Ga5P2As2Sb (space group Cm), -1.5% biaxial strain in the (001) plane; MACE-MPA-0 (machine-learned potential); volume per atom 23.1 Å^3/atom
gallium aluminum nitride (GaAl₆N₇) (space group R3m, #160), -3% biaxial strain in the (0001) plane; PBEsol; volume per atom 10.1 Å^3/atom
tantalum platinum sulfide (TaPtS₄) (space group P2/m, #10); LDA; volume per atom 18.3 Å^3/atom
Ag-Al compound AgAl₃ (space group C2/m, #12), started as C2/m; WC; volume per atom 16.4 Å^3/atom
CuPS2 (space group Amm2); PBE+D3; volume per atom 15.7 Å^3/atom
ordered GaSb₀.₇₅As₀.₂₅ (space group Cm, #8), -1% biaxial strain in the (001) plane; PBE; volume per atom 28.0 Å^3/atom
Sc-Ru-Zn-Ga compound Sc₄RuZnGa₂ (space group R3̄m, #166), -0.75% uniaxial strain along [0001]; PET-OMAD-S (machine-learned potential); volume per atom 17.4 Å^3/atom
lonsdaleite Si, -0.5% uniaxial strain along [1-100]; PBEsol; volume per atom 20.0 Å^3/atom [measured: unstrained Si (Fd-3m): volume = 20.02 Å³/atom (diffraction)]
Ir2Co3Si10 (space group R-3m); PBEsol; volume per atom 13.6 Å^3/atom
TiCu (space group P3m1); PBEsol; volume per atom 13.9 Å^3/atom [measured: TiCu (P4/mmm): volume = 14.08 Å³/atom (diffraction)]
ordered GeS₀.₅Te₀.₅ (space group Cm, #8), -1.5% biaxial strain in the (100) plane; MACE-MPA-0 (machine-learned potential); volume per atom 24.6 Å^3/atom
h-BN; LDA; volume per atom 8.8 Å^3/atom [measured: volume = 9.04 Å³/atom (diffraction)]